DFT results

Formula  Space group  Functional  Result  experimental value
zinc-blende BP  -  DFT (r2SCAN)  bulk modulus 169 GPa  bulk modulus = 174 GPa (diamond-like)
PbIF  Pnma  r²SCAN+rVV10  volume 26.9 Å³ per atom  PbIF (P4/nmm): volume = 26.33 Å³/atom (293 K, diffraction)
ScAuSb2 (scandium gold antimonide)  P-3m1  r²SCAN+rVV10  density 8.41 g/cm³; energy above competing phases 167 meV/atom; cohesive energy 3.82 eV/atom; states at Fermi level 0.79 per eV per atom  -
InAl3P4 (indium aluminum phosphide)  R3m  r²SCAN+rVV10, averaged at 300 K  mean hole mass 0.74 mₑ  -